Crystal; Space group; System; Theory; Remark; Result; observed
KLiTaNbSe6; No. 146; -; DFT-LDA; -; mean electron mass 0.44 m_e; -
CrN; I4/mmm; +1% uniaxial strain along [001]; revPBE; -; net moment 0.00 μB/atom; -
WMoN2; No. 156; under uniaxial strain of -0.5% in the [11-20] direction; DFT (PBE); -; volume 11.9 Å³/atom; -
double perovskite La2NiRuO6; -; -; PBE+U; -; calculated gap between filled and empty bands at the mesh's k-points, which can be wider than the band gap (0 if under 0.1 eV) 0.00 eV; -
wurtzite AlN; P63mc; -; B3LYP; -; calculated smallest direct gap 6.011 eV; band gap = 6.2 eV (2H, 300 K)
alpha-cristobalite SiO2; No. 92; -; DFT (PBE); -; energy of formation -2.70 eV/atom; formation enthalpy = -3.142 eV/atom (α-cristobalite, 298 K)
ScAlBN3; P3m1; -; r2SCAN meta-GGA; -; "density 3.375 g/cm³; mean distance to the nearest neighbour 1.763 Å; lattice constant a 3.055 Å; lattice constant c 7.597 Å; mean distance from the Sc site to its 4 nearest neighbours 2.028 Å"; -
Pb2ZrTiO6; No. 123; at 9 GPa; r2SCAN+rVV10; doubtful; mean electron mass 0.77 m_e; -
CoPdNiSi6; No. 44; under uniaxial strain of -1.6% in the [010] direction; DFT (PBEsol); -; volume 13.6 Å³/atom; -
SrSnSi2; No. 123; at 0.5 GPa; r2SCAN meta-GGA; -; "lattice constant a 4.639 Å; lattice constant c 4.240 Å; density 4.777 g/cm³; mean distance to the nearest neighbour 3.143 Å; mean distance from the Si site to its 12 nearest neighbours 3.188 Å"; -
NaCl-type LuS; -; -2% (110) biaxial strain; DFT (PBEsol); -; volume 18.3 Å³/atom; unstrained LuS (Fm-3m): volume = 19.12 Å³/atom (diffraction)
CaSnSe2; No. 166; -; MACE-MPA-0 (machine-learned potential); without LO-TO splitting; top optical phonon 181 cm-1; -
Sc2Bi2As3Cl3; C2/m; -; PBE+D3(BJ); -; mean distance from the Cl site to its first shell of neighbours 2.982 Å; -
ZrWO4F2; Pmmm; -; PET-OMAD-S (machine-learned potential); -; bulk modulus 146 GPa; -
VN; No. 225; -; DFT (PBE); -; "density of states within about 0.2 eV of the Fermi level 0.867 states/eV per atom; mean Fermi velocity 4.270 10⁵ m/s; shear modulus (Hill average) 158.8 GPa; Young's modulus (Hill average) 407.8 GPa; elastic constant C11 610.5 GPa; elastic constant C12 166.4 GPa"; "shear modulus = 159 GPa (isotropic average), Young's modulus = 380 GPa (cubic, 298 K); VN (Fm-3m): C11 = 533 GPa (film, line-focus acoustic microscopy), C12 = 135 GPa (film, line-focus acoustic microscopy)"
BeZn2S2Te; Imm2; -; DFT (PBEsol); -; mean electron mass 0.19 m_e; -